| Crystal | Symmetry | Case | Theory | Result | observed |
|---|---|---|---|---|---|
| Mg3P2 (magnesium phosphide) | P-3m1, No. 164 | - | SevenNet-0 (machine-learned potential) | lowest optical phonon at the zone centre (negative if imaginary) 100.5 cm⁻¹ | - |
| Co10NiAg | P3m1 | - | EAM (force field) | volume 12 Å³/atom | - |
| Cd2MnO4 | I41/acd, No. 142 | - | PBE+U | largest spin moment on one atom 3.140 μB | - |
| Si5Ge3Sn2 | R3m | -0.75% biaxial strain in the (0001) plane | PET-OMat-S (machine-learned potential) | energy relative to the unstrained cell 1.123 meV/atom; mean in-plane stress, positive in tension -1.014 GPa | - |
| Si3C2Ge | I-4m2, No. 119 | - | r²SCAN | density of states within about 0.2 eV of the Fermi level 0.185 states/eV per atom | - |
| TaNbN2 | C2/m, No. 12 | at 6 gigapascals | r²SCAN | lattice constant a 10.30 Å; lattice constant b 3.078 Å; lattice constant c 5.424 Å; density 11.80 g/cm³; mean distance to the nearest neighbour 2.131 Å; shortest distance from Ta to its first shell of neighbours 2.059 Å | - |
| TaSnSe4 | - | two-dimensional structure | PBEsol | density of states within about 0.2 eV of the Fermi level 0.446 states/eV per atom | - |
| MgO (magnesia) | P42/mnm, No. 136 | - | PET-OMat-S (machine-learned potential) | volume 13 Å³/atom | MgO (Fm-3m): volume 9.35 Å³/atom (300 K, diffraction) |
| BaMg14Ga | Amm2 | +0.5% biaxial strain in the (010) plane | LDA | density of states within about 0.4 eV of the Fermi level 0.481 states/eV per atom; energy relative to the unstrained cell 0.268 meV/atom; mean in-plane stress, positive in tension 0.266 GPa | - |
| AuInSn2 | P4mm | - | PBEsol | lattice constant a 3.382 Å; lattice constant c 8.140 Å; density 9.793 g/cm³; mean distance to the nearest neighbour 3.045 Å; shortest distance from Au to its first shell of neighbours 2.958 Å; longest distance from Au to its first shell of neighbours 3.382 Å | - |
| rock-salt cesium chloride | - | at 3 gigapascals | PBEsol | theoretical smallest direct gap 5.102 eV | CsCl (CsCl type, Pm-3m) at ambient pressure: band gap 8.3 eV (mostly low-temperature values) |
| Cs2LiScCl6 | R-3m, No. 166 | +3.6% isotropic strain within the (10-10) plane | PBEsol | lattice constant a 7.161 Å; lattice constant c 36.85 Å; density 3.143 g/cm³; mean distance to the nearest neighbour 2.704 Å; shortest distance from Sc to its first shell of neighbours 2.474 Å; longest distance from Sc to its first shell of neighbours 2.494 Å | unstrained Cs2LiScCl6 (12L, R-3m): a = 7.3, c = 36.01 Å (powder X-ray diffraction) |